{"formula": "InGeS3", "sg": "C2/m", "case": "-1% biaxial strain in the (001) plane", "xc": "r²SCAN+D3(BJ)", "d_max from S to its first coordination shell [Å]": 2.258, "ε_⊥ (normal to the (001) plane) [%]": 1.309}
{"formula": "VMo2B2", "sg": "P4/mbm", "xc": "HISS+SOC", "computed bandgap energy [eV]": 0.00}
{"formula": "HfAuGa", "sg": "F-43m", "case": "+2% biaxial strain in the (001) plane", "xc": "HSE06", "computed bandgap energy [eV]": 0.66}
{"formula": "MgCd2ZnTe4", "sg": "R3m", "xc": "PBEsol", "elastic modulus C13 [GPa]": 28.07, "elastic modulus C33 [GPa]": 71.94, "elastic modulus C44 [GPa]": 12.55, "VRH Poisson's ratio": 0.340, "aggregate compressional wave velocity V_P [km s⁻¹]": 3.398, "polycrystalline transverse sound velocity [km s⁻¹]": 1.672}
{"formula": "BaLa2HfO6", "sg": "R3", "xc": "LDA", "remark": "doubtful: it includes the strain energy of another functional's geometry", "ΔH_f [eV/atom]": -3.60}
{"formula": "ordered Mg0.5Hg0.5Te", "sg": "P-4m2", "case": "+1% biaxial strain in the (001) plane", "xc": "B3LYP+SOC", "lowest Γ-point phonon frequency excluding acoustic modes (imaginary reported as negative) [cm-1]": 37.11}
{"formula": "Sn3SeS2", "sg": "C2/m", "xc": "PET-MAD-S 1.6 (machine-learned potential)", "average volume per atom [Å³ per atom]": 25.6}
{"formula": "cubic spinel Zn2GeO4", "sg": "Fd-3m", "xc": "rigid-ion Morse (force field)", "average volume per atom [Å³ per atom]": 10.0, "observed": "Zn2GeO4 (R-3): volume = 13.41 Å³/atom (diffraction)"}
{"formula": "Cd3Mg2SeTe4", "sg": "I-4m2", "case": "at 4 GPa", "xc": "r²SCAN+D3(BJ)-ATM+SOC", "average volume per atom [Å³ per atom]": 30.0}
{"formula": "CaLiAl", "sg": "P-62m", "xc": "rev-vdW-DF2", "remark": "doubtful", "near-Fermi-level density of states (DOS, window half-width ≈ 0.2 eV) [states/eV per atom]": 1.004}
{"formula": "Cu3AuInSn", "sg": "P3m1", "xc": "HSE06", "ΔH_f [eV/atom]": -0.01}
{"formula": "ZnHg4STe4", "sg": "Imm2", "xc": "PBEsol", "lowest Γ-point phonon frequency excluding acoustic modes (imaginary reported as negative) [cm-1]": 13.36}
{"formula": "ZrV3C4", "sg": "Pm-3m", "xc": "PBEsol", "ΔH_f [eV/atom]": -0.45}
{"formula": "K2PdClBr3", "sg": "Amm2", "xc": "r2SCAN", "largest normal-mode wavenumber at the simulation cell's Brillouin-zone center [cm-1]": 294.6}
{"formula": "La2ZnGa3Al4", "sg": "P-4m2", "xc": "r²SCAN+SOC", "average volume per atom [Å³ per atom]": 20.3}
{"formula": "PtPdIn", "sg": "C2/m", "xc": "PBEsol", "aggregate compressional wave velocity V_P [km s⁻¹]": 4.239, "polycrystalline transverse sound velocity [km s⁻¹]": 2.001, "Debye characteristic temperature from elastic data [K]": 264.5}
{"formula": "Sc3CuO6", "sg": "P-1", "xc": "r2SCAN", "Debye characteristic temperature from elastic data [K]": 653.5}
{"formula": "ScBC", "sg": "P63/mmc", "xc": "r2SCAN", "basal-plane resistivity due to electron-phonon scattering at 300 K [micro-ohm cm]": 6.266, "phonon contribution to the c-axis resistivity at 300 K [micro-ohm cm]": 7.126, "electron-phonon mass enhancement parameter λ": 0.178, "mean free path of electrons at 300 K [nm]": 30.36}
{"formula": "Cr5MoSi2", "sg": "P-4m2", "xc": "r2SCAN", "ΔH_f [eV/atom]": -0.14}
{"formula": "Mg4PdAl", "sg": "I422", "xc": "LDA", "B_0 [GPa]": 67}
{"formula": "ordered In0.2Al0.8Sb", "sg": "Imm2", "xc": "HSE06", "remark": "doubtful: it includes the strain energy of another functional's geometry", "ΔH_f [eV/atom]": -0.27}
{"formula": "MgSnTe2", "sg": "P3m1", "xc": "WC", "remark": "doubtful", "CBM effective mass [m_0]": 0.34}
{"formula": "Mo2Sn3Pb", "sg": "Fmm2", "xc": "PET-OMat-S (machine-learned potential)", "average volume per atom [Å³ per atom]": 21.6}
{"formula": "L12 PtCo3", "xc": "LDA", "ΔH_f [eV/atom]": -0.02}